| formula | space group | case | functional | remark | ω$_{max}$(Γ) [cm^-1] | lab value |
|---|---|---|---|---|---|---|
| ScInGa$_{2}$O$_{6}$ | No. 146 | - | SevenNet-l3i5 (machine-learned potential) | without LO-TO splitting | 625 | - |
| NbSi4C5 | R3m | - | PET-MAD-S 1.6 (machine-learned potential) | without LO-TO splitting | 861 | - |
| Fe6CoNi | P4/mmm | - | EAM (force field) | without LO-TO splitting | 315 | - |
| Ca$_{2}$ZnP$_{2}$ | No. 139 | - | PET-OMAD-S (machine-learned potential) | without LO-TO splitting | 423 | - |
| B3 AlSb | - | -1.5% biaxial strain in the (001) plane | DFT (LDA) | without LO-TO splitting | 324 | unstrained AlSb (F-43m): highest zone-centre phonon 319 cm⁻¹ (infrared reststrahlen reflectivity) |
| ordered Sn$_{0.125}$Si$_{0.875}$ | No. 215 | +1% biaxial strain in the (001) plane | AM05 | without LO-TO splitting | 468 | - |
| SnPtSe$_{4}$ | - | ultrathin sheet, +2% biaxial strain in its plane | DFT-PBEsol | without LO-TO splitting | 231 | - |
| α-Sn | No. 227 | - | GFN1-xTB (tight binding) | without LO-TO splitting | 214 | Sn (alpha (diamond cubic), Fd-3m): highest zone-centre phonon 196.7 cm⁻¹ (film, 300 K, Raman mapping) |
| Cu$_{2}$O | No. 224 | -3% uniaxial strain along [111] | DFT-PBE | without LO-TO splitting | 617 | unstrained Cu2O (cuprite, Pn-3m): highest zone-centre phonon 605 cm⁻¹ (single crystal, infrared reflectance with Kramers-Kronig transformation) |
| Zn₃SSeTe | P3m1, trigonal | - | DFT-PBE | without LO-TO splitting | 289 | - |
| ScBiO$_{2}$Te | No. 107 | -3% biaxial strain in the (110) plane | DFT-PBE | without LO-TO splitting | 501 | - |
| cubic LaAlO$_{3}$ | No. 221 | - | BLYP+D4 | without LO-TO splitting | 655 | - |
| Sn2GeSi | P3m1 | - | GFN1-xTB (tight binding) | without LO-TO splitting | 354 | - |
| Sb$_{3}$As | No. 166 | - | PET-OMAD-S (machine-learned potential) | without LO-TO splitting | 160 | - |
| TaN | No. 186 | - | DFT-PBEsol | without LO-TO splitting | 663 | - |
| AgIn | P-6m2 | +2.25% uniaxial strain along [11-20] | DFT-PBE | without LO-TO splitting | 138 | - |
| ordered Si$_{0.1}$Ge$_{0.9}$ | No. 160 | - | MACE-MPA-0 (machine-learned potential) | without LO-TO splitting | 345 | - |
| ordered HgSe$_{0.8}$Te$_{0.2}$ | No. 119 | -1% uniaxial strain along [001] | DFT-PBEsol | without LO-TO splitting | 164 | - |
| In$_{3}$PAs$_{2}$ | No. 119 | +1.5% biaxial strain in the (001) plane | DFT-PBEsol | without LO-TO splitting | 290 | - |
| zinc-blende AlAs | F-43m | - | DFT (LDA) | without LO-TO splitting | 358 | highest zone-centre phonon 363 cm⁻¹ (zinc blende, Raman) |
| hcp Ag | P63/mmc | - | EAM (force field) | without LO-TO splitting | 169 | - |
| ordered Cs$_{0.5}$Na$_{0.5}$Cl | No. 166 | -1.5% biaxial strain in the (0001) plane | DFT-PBE | without LO-TO splitting | 158 | - |
| ZrSnSe$_{4}$ | - | ultrathin sheet, +1.5% biaxial strain in its plane | DFT-r2SCAN | without LO-TO splitting | 250 | - |
| ScTaO4 | Cmmm | -3% biaxial strain in the (100) plane, other dimensions held | DFT-PBEsol | without LO-TO splitting | 869 | - |
| ordered Si$_{0.25}$Ge$_{0.75}$ | No. 115 | +1.2% biaxial strain in the (001) plane | Tersoff (force field) | without LO-TO splitting | 430 | - |
| K$_{2}$TiF$_{6}$ | No. 164 | +4.5% shear strain between [11-20] and [1-100] | DFT-r2SCAN | without LO-TO splitting | 606 | unstrained K2TiF6 (trigonal, P-3m1): highest zone-centre phonon 614 cm⁻¹ (powder, Raman and INS) |
| hcp Mg | - | - | DFT-PBEsol | without LO-TO splitting | 262 | highest zone-centre phonon 7.23 THz (hcp, 290 K, Γ3+ mode, from force-constant fit to measured phonon data) |
| GeSi$_{2}$C$_{2}$Sn | No. 156 | - | SevenNet-l3i5 (machine-learned potential) | without LO-TO splitting | 815 | - |
| LiBr | - | ultrathin sheet, +3.2% biaxial strain in its plane | PBE+D4 | without LO-TO splitting | 322 | - |
| Ga$_{4}$As$_{3}$ | No. 166 | - | PET-OMat-S (machine-learned potential) | without LO-TO splitting | 144 | - |
| RbAgBr$_{2}$ | No. 164 | - | PET-OMat-S (machine-learned potential) | without LO-TO splitting | 109 | - |
| Cd3SSeTe | P3m1 | +1.5% biaxial strain in the (0001) plane | DFT-r2SCAN | without LO-TO splitting | 264 | - |